Computed values

Formula  Symmetry  Case  Method  Remark  Result  lab value
Sr3Al2Si4  P-3m1  -  DFT (PBE)  -  V/N 24.3 A^3/atom  -
YbAl2C2  P-3m1  -  DFT (r2SCAN)  the magnetic order is undecided  net spin moment 0.03 μB/atom  -
gamma-MgAgSb  -  -  DFT (r2SCAN)  -  formation energy -0.25 eV atom⁻¹  -
GaI  Cmcm  -  r2SCAN, of the electrons alone  -  birefringence 0.110; refr. index 3.062  -
SrPbB8O14  Pm  -  at 0 K, r2SCAN  -  max. clamped EO coefficient rij 2.68 pm/V; maximum clamped electro-optic figure of merit n³r 16.5 pm/V; maximum clamped EO figure of merit n³r/εr (εr in the field direction) 1.27 pm/V  -
Ba2CaBr6  Immm  -  hybrid DFT (HSE06)  -  calculated bandgap 5.40 eV  -
Ca2Pd  Pnma  -  DFT (r2SCAN)  -  ρ 3.81 g/cc; ΔE vs. competing phases 28 meV per atom; cohesive energy of the solid 3.27 eV atom⁻¹; N(EF) 0.47 per eV per atom  -
Li2Cd2Zn  P4/m  -  DFT (r2SCAN)  -  ρ 5.93 g/cc; ΔE vs. competing phases 62 meV per atom; cohesive energy of the solid 1.53 eV atom⁻¹; N(EF) 0.26 per eV per atom  -
YSiBr  P-3m1  wavelength: 633, thickness: 10  PBE, for the best-conducting or the mean polarisation  -  lowest plasmon energy (best-conducting or mean polarization) 15.74 eV  -
Ge2(SH)2S3  P-1  -  r2SCAN+rVV10  -  net spin moment 0.00 μB/atom  -
PbCl2  P-3m1  -  hybrid DFT (HSE06)  -  calculated direct band gap 4.05 eV  PbCl2 (orthorhombic, Pnma): band gap = 4.88 eV (298 K)
HfGeTe4  Cmc2_1  -  hybrid DFT (HSE06)  -  calculated direct band gap 0.87 eV; calculated E_gap with SO coupling 0.65 eV  band gap = 0.6 eV (UV-vis-NIR absorption)